First-principles data

rock-salt CaS in Fm-3m; HSE; formation energy: -2.3 eV/atom [measured: formation enthalpy = -480 kJ/mol (298 K)]
nickel(II) pyrophosphate in P-31m; r²SCAN+rVV10; formation energy: -2.0 eV/atom
K2CuTaS4 in Fddd; r²SCAN; formation energy: -1.3 eV/atom
silver trifluoride in P6_122; r²SCAN; formation energy: -1.2 eV/atom
Tl2ZrBr6 in Fm-3m; HSEsol; formation energy: -1.3 eV/atom
HfRu2P2 in I4/mmm; GGA-PBE; formation energy: -0.8 eV/atom
SrMo2Ge2 in I4/mmm; r²SCAN; formation energy: -0.2 eV/atom
LiTaS3 in C2/m, no spin; r²SCAN; formation energy: -1.2 eV/atom
vanadium dichloride in Pnnm; r²SCAN+U+rVV10; formation energy: -1.6 eV/atom [measured: VCl2 (P-3m1): formation enthalpy = -452 kJ/mol, or -1.56 eV/atom (298 K)]
CrTiF6 in P-1; r²SCAN+U; formation energy: -3.4 eV/atom
PdPtF6 in P-31c; GGA-PBE; formation energy: -1.3 eV/atom
Fe4Pt in R-3m; r²SCAN; formation energy: -0.2 eV/atom
CsTl2Cl3 in Cmcm; GGA-PBE; formation energy: -1.3 eV/atom
Ti2N2ICl in P21/m; rev-vdW-DF2; formation energy: -1.5 eV/atom
Ta3Ni4Be2Si2 in Immm; GGA-PBE; formation energy: -0.5 eV/atom
La2Y4NiAl2 in Immm; r²SCAN; formation energy: -0.3 eV/atom
Fe3Ga2Ge3 in P-4n2; r²SCAN; formation energy: 0.1 eV/atom
Mg2Si in Fm-3m; GGA-PBE; formation energy: -0.2 eV/atom [measured: formation enthalpy = -67 kJ/mol]
lithium trifluoroberyllate in Pnma; r²SCAN; formation energy: -3.2 eV/atom [measured: LiBeF3 (phase not stated): formation enthalpy = -394.8 kcal/mol (298 K)]
KLaHf2O6 in R32; r²SCAN; formation energy: -3.5 eV/atom
Cs4Li2Sc4S9 in P3m1; r²SCAN; formation energy: -1.8 eV/atom
LuFeGa5 in P4/mmm; r²SCAN; formation energy: -0.4 eV/atom
BaBeSi2O6 in P21/c; r²SCAN; formation energy: -3.1 eV/atom
Na2PtI6 in R3; r²SCAN+rVV10; formation energy: -0.7 eV/atom